We ran r²SCAN on Al1 B1 Ga1 In1 Sb4 in P222, No. 16 and found that its mean distance from In to its 4 nearest neighbours is 2.771 Å.
We ran DFT-LDA on stannite Cu2ZnSnS4 (uniaxial strain ∥ [100]: +2.25%) and found that its lowest optical phonon at the zone centre (negative if imaginary) is 73.01 cm⁻¹.
When the cesium gold selenide CsAuSe3 in C2/c, No. 15 (shear strain of +1.2% between the [001] and [010] directions) is calculated with HSE, the computed band gap is 1.51 eV.
We ran GGA-PBEsol on Be1 S3 Se1 Zn3 in R3m, No. 160 and found that its mean electron effective mass is 0.23 electron masses.
We ran GGA-PBEsol on chalcopyrite MgGeAs2 (P = 2 GPa) (remark: without LO-TO splitting) and found that its highest zone-center phonon frequency is 302 cm⁻¹.
When ordered Ga0.625Al0.375P in P3m1, No. 156 (lattice parameters set to Ga5Al3As8 values) is calculated with r²SCAN, the computed band gap is 1.56 eV.
When BaPt2Cu3 in P6/mmm is calculated with HSE, the volume is 18.2 Å³ per atom.
As measured, unstrained InTe (Fm-3m) has a volume of 29.22 Å³/atom (diffraction). We ran GGA-PBEsol on rock-salt InTe (uniaxial strain ∥ [111]: -3%) and found that its volume is 29.0 Å³ per atom.
We ran vdW-DF-C09 on the cesium zinc fluoride Cs3ZnF6 in P-1, No. 2 and found that its density of states within about 0.2 eV of the Fermi level is 0.662 states/eV per atom.
Measurements on NbTe2 (monoclinic distorted 1T, C2/m) at ambient pressure find a highest zone-centre phonon of 254.1 cm⁻¹ (Raman spectroscopy). We ran HSE06+D3(BJ) on 1T-NbTe2 (P = 0.5 GPa) (remark: without LO-TO splitting) and found that its highest zone-center phonon frequency is 284 cm⁻¹.
We ran DFT-LDA on Br1 I2 K1 in P63/mmc, No. 194 and found that its static dielectric constant is 7.1.
We ran r2SCAN+D3(BJ)-ATM on the Ta-Ti-W compound Ta2TiW3 in Cmmm, No. 65 and found that its density of states within about 0.2 eV of the Fermi level is 1.002 states/eV per atom.
When unstrained Sb (amorphous) is measured, the band gap is 0.1 eV. We ran HSE12s on rhombohedral Sb ((10-10) plane strained biaxially by -3%) and found that its computed band gap is 0.00 eV.
We ran r²SCAN on the iron gold antimonide FeAu2Sb in I4/mmm, No. 139 (remark: not the ground state) and found that its formation energy is 0.26 eV per atom.
When ZrGeO4 in Cmmm is calculated with HSE, the computed band gap is 3.08 eV.
In experiments on unstrained Ta2Ge (phase not stated), the band gap is 0 eV (a metal, no gap). We ran SOGGA on the tantalum germanide Ta2Ge in I4/mmm, No. 139 (lattice parameters set to Ta2Sn values) and found that its computed band gap is 0.00 eV.